Computed values

| Crystal | Symmetry | System | lab value | Functional | Volume per atom [Å3/atom] |
|---|---|---|---|---|---|
| face-centered cubic platinum | - | - | volume 15.09 Å³/atom (diffraction) | DFT-r2SCAN | 15.3 |
| CsKF2 | P4/mmm | - | - | DFT (LDA) | 21.4 |
| ScTaV2Re2 | Imm2 | at 12 GPa | - | DFT-PBEsol | 15.0 |
| Cd5ZnO6 | P-3m1 | - | - | PBE+D4 | 12.7 |
| Fe2RuNi | P2/m | - | - | SevenNet-l3i5 (machine-learned potential) | 12.0 |
| ordered Ge0.25Si0.75 | P3 | - | - | PET-OMAD-S (machine-learned potential) | 20.6 |
| germanium (Ge) | P6_3/mmc | - | Ge (Fd-3m): volume 22.63 Å³/atom (298 K, diffraction) | PET-OMat-S (machine-learned potential) | 19.4 |
| Nb6BC3 | Amm2 | - | - | DFT-PBEsol | 11.9 |
| TaNb3CN3 | Pmm2 | -0.5% uniaxial strain parallel to [001] | - | PET-OMAD-S (machine-learned potential) | 10.8 |
| cubic perovskite strontium stannate | - | - | SrSnO3 (Pnma): volume 13.13 Å³/atom (diffraction) | TPSS | 13.7 |
| As2AlB3N6 | P3m1 | - | - | r2SCAN+D3(BJ) | 10.7 |
| In2SbBi | P4mm | - | - | DFT (LDA) | 28.1 |
| Ti3Mo3Co7 | R3m | - | - | DFT-r2SCAN | 12.5 |
| Y4Bi2NbSbS14 | C2/m | - | - | DFT-PBE | 24.7 |
| B2 AlRu | Pm-3m | - | volume 13.39 Å³/atom (diffraction) | rev-vdW-DF2 | 13.4 |
| nickel (Ni) | Im-3m | - | Ni (Fm-3m): volume 10.94 Å³/atom (diffraction) | rSCAN | 10.5 |
| FeMn2Pb2O8 | P21/m | - | - | PBE+U | 15.3 |
| ordered GeS0.25Se0.75 | Cm | - | - | rev-vdW-DF2 | 22.8 |
| ordered Ge0.5Si0.5O2 | Cmmm | under 8 GPa pressure | - | rigid-ion Morse (force field) | 8.6 |
| BiInO2Te | I4mm | - | - | SevenNet-l3i5 (machine-learned potential) | 19.5 |
| TiTaSi4 | Amm2 | - | - | DFT-PBEsol | 14.3 |
| PtAgCuAl | Pmmm | +0.8% uniaxial strain parallel to [010] | - | DFT-r2SCAN | 14.4 |
| cubic SrVO3 | Pm-3m | AFM, alternating (110) planes | SrVO3 (Pm-3m): volume 11.33 Å³/atom (diffraction) | DFT-PBE | 11.5 |
| ordered Sn0.25Ge0.75O2 | Immm | - | - | PET-OMAD-S (machine-learned potential) | 10.1 |
| Ta3Ge2Si4 | Fmm2 | - | - | DFT-r2SCAN | 15.0 |
| SnSi6C7 | R3m | +1.5% uniaxial strain parallel to [1-100] | - | DFT-PBEsol | 11.2 |
| ordered Ga0.5Al0.5As0.5Sb0.5 | R3m | +1.5% uniaxial strain parallel to [0001] | - | DFT-PBEsol | 26.0 |
| GaPbTe | R-3m | - | - | rev-vdW-DF2 | 32.2 |
| γ-TiCu | P4/nmm | - | volume 14.22 Å³/atom (diffraction) | PET-OMAD-S (machine-learned potential) | 13.8 |
| ordered Ge0.625Si0.375 | Cm | +1.5% uniaxial strain parallel to [100] | - | DFT-PBEsol | 22.0 |
| Hf2CSi | Pmmn | - | - | DFT-PBE | 15.8 |
| Bi2Te3 | R-3m | +0.5% biaxial strain in the (0001) plane | unstrained Bi2Te3 (R-3m): volume 33.95 Å³/atom (diffraction) | GFN1-xTB (tight binding) | 30.4 |